First-principles data

* Sn$_2$SSe$_3$ (C2/m), +2% isotropic strain within the (100) plane: PBEsol+D3 calculated bandgap energy 0.27 eV
* Mg$_4$ZrSnO$_8$ (P2/m): PBEsol calculated bandgap energy 3.49 eV
* 2H-aluminum phosphide: GW (G₀W₀@PBE) calculated bandgap energy 2.78 eV; vs lab value: AlP (F-43m): band gap = 2.5 eV (4 K, excitonic edge of the indirect gap)
* KLaO$_2$ (R$\bar{3}$m): PBEsol calculated bandgap energy 3.78 eV